Compound  Symmetry  Case  Method  Result  experimental value
Co2Ni2GeSi3  Pm  -  HSE12s  density of states within about 0.4 eV of the Fermi level 0.162 states/eV per atom  -
Ni3Cu  C2/m  zinc substitutional on copper, 1 out of 9  DFT-r2SCAN  density of states within about 0.4 eV of the Fermi level 1.004 states/eV per atom; spin polarisation near the Fermi level -67.75 %; largest spin moment on one atom 0.800 μB  -
SrBi2O4  C2/m  -  r2SCAN+D3(BJ)  lattice constant a 19.27 Å; lattice constant b 4.329 Å; lattice constant c 6.037 Å  a = 19.301, b = 4.356, c = 6.105 Å (X-ray powder diffraction, on the paper's own axes)
MgLa2HfO6  R-3  (11-20) surface, 8.6 Å film  DFT-HSE06  computed band gap 5.00 eV  -